Calculated properties

[r²SCAN] Nb2LaO6 (space group C2/m): net magnetization = 0.00 μ_B/atom
[r²SCAN] ScYSrO4 (space group P-62m): density ρ = 5.13 g/cc, cohesive energy = 6.64 eV atom⁻¹
[r2SCAN+U+rVV10] HfV2O5 (space group P21/c): volume per atom = 10.9 A^3/atom
[r²SCAN] GeNb2O5 (space group P-1) (remark: the magnetic order is undecided): net magnetization = 0.01 μ_B/atom
[r²SCAN] Al8Fe7 (space group P4/mmm): volume per atom = 13.1 A^3/atom
[r2SCAN+rVV10] CaBi2O4 (space group C2/m): first-step weight loss due to O2 release = 2.3 %
[r²SCAN] Zn2Ba3O5 (space group Pbcn): net magnetization = 0.00 μ_B/atom
[r²SCAN] Cu5Zr3 (space group P2_1): density ρ = 7.79 g/cc, decomposition energy ΔE_d (compound minus competing phases) = 56 meV per atom, cohesive energy = 4.69 eV atom⁻¹, density of states at the Fermi level = 0.68 per eV per atom
[r2SCAN+U] Zr2MnO5 (space group Cmcm): max. atomic moment = 4.14 Bohr magnetons, saturation magnetisation μ_0M_s = 0.00 T, energy change from FM to the most stable non-FM ordering = -7 meV per magnetic atom
[r2SCAN+U] Sc2Fe4O9 (space group R-3c): calculated energy gap = 1.62 eV
[r²SCAN] TcSiO4 (space group Cmmm): shear modulus G = 149 GPa, Young modulus = 379 GPa
[r2SCAN+rVV10] FeBi2Te5 (space group P-3m1): volume per atom = 33.6 A^3/atom
[r2SCANh] VAlO3 (space group R3c): formation energy = -3.05 eV atom⁻¹
[r2SCAN+rVV10] WAg4Te4 (space group P-3m1): density ρ = 8.52 g/cc, decomposition energy ΔE_d (compound minus competing phases) = 217 meV per atom, cohesive energy = 3.33 eV atom⁻¹, density of states at the Fermi level = 0.42 per eV per atom
[HSE] W5Al12O33 (space group R-3c): calculated energy gap = 3.85 eV
[r2SCAN+U] Ti2CaO4 (space group Cmcm): volume per atom = 11.1 A^3/atom; vs expt.: volume 10.87 Å³/atom (diffraction)